Calculated properties

[optPBE-vdW] C16H6F4N2O2 (P21/c): V/N = 10.3 Å^3/atom [experiment: volume 10.29 Å³/atom (100 K, diffraction)]
[TPSS] SnSO3 (P21/m): computed smallest direct gap = 2.887 eV
[PET-OMAD-S (machine-learned potential)] CaGeTe2 (Fd-3m): bulk modulus = 42 GPa
[r2SCAN+D3(BJ)] CBrAs (R3m), -1% biaxial strain in the (0001) plane: V/N = 29.2 Å^3/atom
[WC] CsAu (Pm-3m): me* = 0.21 m0
[DFT-r2SCAN] In7AlSb8 (Amm2): V/N = 34.4 Å^3/atom
[rev-vdW-DF2] Sn2PtSe6 (C2/m) (remark: without LO-TO splitting): maximum zone-center phonon frequency (no LO-TO splitting) = 225 cm^-1
[N12] HfZr4C4As (I4/mmm): ΔHf = -0.71 eV/atom
[rev-vdW-DF2] ordered As4Se0.5S2.5 (C2/m) (remark: doubtful: it relaxed to a cell whose proportions differ from the given one's by over 8%): ΔHf = -0.12 eV/atom
[DFT-PBEsol] Ni7AgCuSn3 (Imm2): electronic density of states near the Fermi level (within about 0.4 eV) = 0.695 states/eV per atom
[r2SCAN-L] Cr2InTaO6 (R3): magnetic moment per atom = 0.20 μB/atom
[TASK] ordered Ga0.8Al0.2P (I-4m2), at 3 GPa (remark: doubtful): refractive index at 193 nm = 2.270
[DFT-HSE06] BaCaRuInO6 (F-43m), on the lattice of BaCaRuAlO6: ⟨dNN⟩ = 2.047 Å, avg. NN distance at the In site (6 neighbors) = 2.004 Å
[DFT-r2SCAN] Ba2ZnMoO6 (Fm-3m): median photon energy of the optical transitions = 7.272 eV
[PET-OMat-S (machine-learned potential)] Co4Al3Ge (Pmmm), -3% uniaxial strain along [001]: ΔE vs. the undeformed cell = 4.554 meV per atom, uniaxial stress (tension positive) = -4.008 GPa
[PET-OMat-S (machine-learned potential)] FeIrPt6 (I4/mmm): ΔHf = -0.10 eV/atom
[r2SCAN+D3(BJ)] C8H4Cl2N2 (C2/c), at 4 GPa: V/N = 10.0 Å^3/atom [experiment: C8H4Cl2N2 (C2/c) at ambient pressure: volume 12.25 Å³/atom (120 K, diffraction)]
[DFT-HSE06] BaAg2InSe4 (I-42m) (remark: without LO-TO splitting): maximum zone-center phonon frequency (no LO-TO splitting) = 206 cm^-1
[DFT-PBEsol] Mn3Al5 (P4/mmm): V/N = 12.9 Å^3/atom
[DFT-r2SCAN] HfZrCoSi2 (I-4m2): ΔHf = -0.48 eV/atom
[HSE06+D3] C12H12Se4 (C2/m), at 4.5 GPa: computed band gap = 1.98 eV
[DFT-PBEsol] rock salt TlCl (Fm-3m), +2% biaxial strain in the (110) plane, other dimensions held: ΔE vs. the undeformed cell = 3.482 meV per atom, direction-averaged in-plane stress σip (positive for tension) = 0.928 GPa
[DFT-PBEsol] chalcopyrite LiGaTe2 (I-42d): V/N = 29.4 Å^3/atom
[PBEsol+DMFT] VWGe (P4/nmm): largest screened d-shell local moment in the paramagnetic phase = 0.595 Bohr magnetons, maximum instantaneous local moment of a d shell = 2.012 Bohr magnetons, quasi-particle mass in units of the bare band mass = 1.403
[DFT-HSE06] Ag2CeN2 (P-3m1), +2.4% biaxial strain in the (0001) plane: computed smallest direct gap = 1.152 eV
[DFT-HSE06] MnP-type IrSi (Pnma), +1.5% biaxial strain in the (001) plane: computed band gap = 0.00 eV
[DFT-HSE06] KNaMnH6 (P42/mmc): computed band gap = 3.86 eV
[r2SCAN+rVV10] ordered GeS0.5Se1.5 (Cm) (remark: doubtful: it includes the strain energy of another functional's geometry): ΔHf = -0.30 eV/atom
[DFT-HSE06] Pb5SnS6 (C2/m): V/N = 26.2 Å^3/atom
[DFT-HSE06] ordered In2.5Al0.5BN4 (P3m1), at 3 GPa: computed smallest direct gap = 0.847 eV
[DFT-r2SCAN] Ag4In3Sb (Cmmm): V/N = 23.0 Å^3/atom
[DFT-HSE06] PdAgSn4 (P4/mmm): computed band gap = 0.00 eV